First-principles data

NbTiS3Te [P3m1]; HSE06+D3(BJ); lowest optical phonon frequency at Γ (imaginary shown as negative): 33.49 1/cm
Y₂PdAg [P4/mmm]; HSE12s; DOS within ~0.2 eV of EF: 0.672 states/eV per atom; avg. Fermi velocity vF: 5.624 10⁵ m/s
MgCd₂Zn₃O₆ [P3m1]; DFT (PBEsol); lowest optical phonon frequency at Γ (imaginary shown as negative): 30.32 1/cm; lattice thermal conductivity at 300 K, averaged over x, y and z: 9.815 W/(m K); phonon thermal conductivity κph in the plane normal to c at 300 K: 12.77 W/(m K); mean phonon thermal conductivity κph at 300 K, excluding phonon-isotope scattering: 10.32 W/(m K)
Al4PAs2Sb [P-4m2], on the lattice of Ga4PAs2Sb; DFT (r2SCAN); avg. NN distance rNN: 2.459 Å; average Al-site bond length (4 nearest neighbors): 2.483 Å
Ba₄PoTe₃ [Pm3̄m], (001) biaxial strain, ε = +2.4%; DFT (PBEsol) (remark: without LO-TO splitting); highest optical phonon frequency at Γ: 103 1/cm
seifertite (SiO₂) [Pbcn]; QSGW; theoretical minimum vertical band gap: 9.876 eV; vs expt.: SiO2 (P42/mnm): optical gap 8.75 eV (single crystal, 290 K, optical absorption threshold)
Fr2AgAsCl6 [Fm-3m]; DFT (PBEsol); theoretical VBM–CBM gap: 1.1 eV
Cs₂AgAuTiS₄ [C222]; HISS+SOC; theoretical minimum vertical band gap: 3.121 eV